La4N2S3 [Pnnm]
functional: HSE06
calculated direct gap E_g^dir: 2.54 eV

La3AsS3 [R3c]
functional: HSE06
calculated direct gap E_g^dir: 1.43 eV

DyVO₄ [I4₁/amd]
functional: HSE06
remark: 4f levels left out
calculated direct gap E_g^dir: 4.49 eV
measured: optical gap 3.72 eV (roughly, at an unstated temperature, by diffuse reflectance, on a polycrystal)

YOBr [P4/nmm]
functional: HSE06
calculated direct gap E_g^dir: 5.69 eV